First-principles data

Calculations on Sr$_{3}$ZrHf$_{2}$O$_{9}$ in P4/mmm (+3% biaxial strain in the (001) plane, other dimensions held) with PBE0@PBE yield a calculated VBM–CBM gap of 5.89 eV.

With SCAN, we obtain for Sc$_{3}$Ga$_{5}$BAl$_{3}$N$_{12}$ in P31m (-2% biaxial strain in the (10-10) plane) a calculated minimum direct band gap of 2.600 eV.

With PET-OMat-S (machine-learned potential), we obtain for HfWTi$_{2}$O$_{8}$ in Pmmm (+2.4% biaxial strain in the (001) plane) a strain energy E$_{s}$ of 21.07 meV atom⁻¹ and an average in-plane stress (σ$_{xx}$ + σ$_{yy}$)/2 (tensile > 0) of 11.51 GPa.

Calculations on IrPtSi$_{2}$ in Pmn2$_{1}$ (-0.5% uniaxial strain along [100]) with r2SCAN meta-GGA yield a DOS near E$_{F}$ (about ±0.2 eV) of 0.121 states/eV per atom, a strain energy E$_{s}$ of 0.279 meV atom⁻¹ and a uniaxial tensile stress (negative in compression) of -1.237 GPa.

With DFT (PBEsol), we obtain for Zr$_{3}$CN$_{2}$ in P$\bar{3}$m1 (-1.5% biaxial strain in the (11-20) plane) an a of 3.224 Å, a lattice constant c of 7.817 Å, a volumetric mass density of 7.313 g/cc, a mean NN distance of 2.251 Å, a distance from nitrogen to the closest atom in its first coordination shell of 2.240 Å and a maximum first-shell N–neighbour separation r$_{max}$ of 2.320 Å.

Calculations on TiAl in P$\bar{6}$m2 (-2% biaxial strain in the (0001) plane) with r2SCAN meta-GGA yield a DOS near E$_{F}$ (about ±0.2 eV) of 0.993 states/eV per atom and an average Fermi velocity of 3.447 10⁵ m/s.

With DFT (PBE), we obtain for BaY$_{2}$Zr in P$\bar{6}$m2 (+1% uniaxial strain along [1-100]) (remark: doubtful) an average Fermi velocity of 2.382 10⁵ m/s.

With r2SCAN+rVV10, we obtain for WSe$_{3}$ in P6/mmm a DOS near E$_{F}$ (about ±0.4 eV) of 0.660 states/eV per atom.

Calculations on Cu$_{3}$CSe in Amm2 (-0.8% uniaxial strain along [010]) with PET-MAD-S 1.6 (machine-learned potential) yield a V/N of 12.6 Å3/atom.

Calculations on Nd$_{2}$O$_{3}$ in P$\bar{3}$m1 (+0.5% biaxial strain in the (0001) plane) with rigid-ion Morse (force field) yield a strain energy E$_{s}$ of 0.430 meV atom⁻¹ and an average in-plane stress (σ$_{xx}$ + σ$_{yy}$)/2 (tensile > 0) of 0.854 GPa.

With GFN1-xTB (tight binding), we obtain for Pb4SSe2Te in Cm (-0.75% biaxial strain in the (100) plane) a V/N of 26.1 Å3/atom.

Calculations on Ca$_{2}$TaTiO$_{6}$ in Fm$\bar{3}$m with DFT (PBE) (remark: doubtful: it includes the strain energy of another functional's geometry) yield a ΔE$_{f}$ of -2.94 eV per atom.

With TPSS, we obtain for wolframite-type InVO$_{4}$ (remark: doubtful: it includes the strain energy of another functional's geometry) a ΔE$_{f}$ of -1.97 eV per atom.

With PET-OMat-S (machine-learned potential), we obtain for ScCo4Al8 in I4/mmm a shear modulus (VRH average) of 77.03 GPa, a modulus of elasticity (Hill average) of 192.5 GPa, a C11 of 266.7 GPa, a C12 of 69.94 GPa, a C13 of 55.49 GPa and a C33 of 257.3 GPa.

Calculations on H$_{2}$MnFeO$_{4}$ in Pmc2$_{1}$ (at 6 GPa) with WC yield a magnetic moment of 0.12 μB per atom.

Calculations on BaCa$_{2}$F$_{6}$ in P$\bar{3}$m1 with PET-MAD-S 1.6 (machine-learned potential) (remark: without LO-TO splitting) yield a maximum zone-center phonon frequency (no LO-TO splitting) of 384 cm^-1.

Calculations on In$_{4}$GaAlN$_{6}$ in Cm (+1% uniaxial strain along [001]) with revPBE yield a V/N of 14.8 Å3/atom.

Calculations on Rh$_{5}$B$_{4}$ in P6$_{3}$/mmc (at 6 GPa) with LAK yield a DOS near E$_{F}$ (about ±0.4 eV) of 0.298 states/eV per atom.

With r2SCAN meta-GGA, we obtain for ordered Hf$_{0.25}$Zr$_{0.75}$SiSe in I4mm a V/N of 19.0 Å3/atom.

Calculations on Al5As4Sb in R3m (+0.8% uniaxial strain along [0001]) with PET-OMat-S (machine-learned potential) yield a V/N of 24.9 Å3/atom.

With DFT (PBEsol), we obtain for Pb$_{2}$MgSn$_{2}$Te$_{5}$ in P4mm (remark: doubtful) a DOS near E$_{F}$ (about ±0.2 eV) of 0.293 states/eV per atom.

Calculations on WP in P-6m2 (+1.5% biaxial strain in the (0001) plane) with PET-OMat-S (machine-learned potential) yield a strain energy E$_{s}$ of 7.785 meV atom⁻¹ and an average in-plane stress (σ$_{xx}$ + σ$_{yy}$)/2 (tensile > 0) of 5.585 GPa.

With DFT-LDA, we obtain for Mn2SSe in C2/m a magnetic moment of 0.00 μB per atom.

Calculations on ordered WSe$_{1.25}$Te$_{0.75}$ in P3m1 (-3.6% biaxial strain in the (0001) plane) with PBE+D3(BJ) yield a calculated minimum direct band gap of 0.952 eV.

With DFT (PBE), we obtain for MgCd$_{2}$SSe$_{2}$ in Imm2 a volumetric mass density of 4.431 g/cc, a mean NN distance of 2.555 Å, an a of 4.266 Å, a b of 12.82 Å, a lattice constant c of 6.016 Å and an average nearest-neighbor distance at the 4-coordinate Mg site of 2.543 Å.

Calculations on TaTiSi4 in F222 (on the lattice of ZrTiSi4) with r2SCAN meta-GGA yield a calculated VBM–CBM gap of 0.00 eV.

With RPBE, we obtain for FeGe$_{2}$ in Fmmm (-2% biaxial strain in the (110) plane) (remark: doubtful: the run may have ended in a false, metastable or unconverged electronic or spin state) a DOS near E$_{F}$ (about ±0.4 eV) of 0.400 states/eV per atom and a maximum site-projected spin moment of 1.318 Bohr magnetons. In experiments on unstrained FeGe2 (I4/mcm), the ordered moment is 1.2 μB (for Fe).

With CHGNet 0.3.0 (machine-learned potential), we obtain for c-Si (remark: without LO-TO splitting) a maximum zone-center phonon frequency (no LO-TO splitting) of 382 cm^-1. Experiment gives it a highest zone-centre phonon of 520 cm⁻¹ (Raman scattering).

With DFT-LDA, we obtain for ReSTe in P$\bar{6}$m2 (at 8 GPa) a magnetic moment of 0.00 μB per atom.

Calculations on ordered Hf$_{0.4}$Zr$_{0.6}$N in R$\bar{3}$m (+2.4% uniaxial strain along [1-100], other dimensions held) with DFT (PBEsol) yield a calculated VBM–CBM gap of 0.00 eV.

Calculations on ordered ZnSe$_{0.5}$Te$_{0.5}$ in P3m1 with SCAN yield a calculated minimum direct band gap of 0.949 eV. In the lab, ZnSe0.5Te0.5 (alloy, F-43m) shows a band gap of 2.12 eV.

Calculations on Cd$_{6}$SSe$_{2}$Te$_{3}$ in P3m1 with GLLB-SC yield an electron effective mass m* of 0.10 m_e.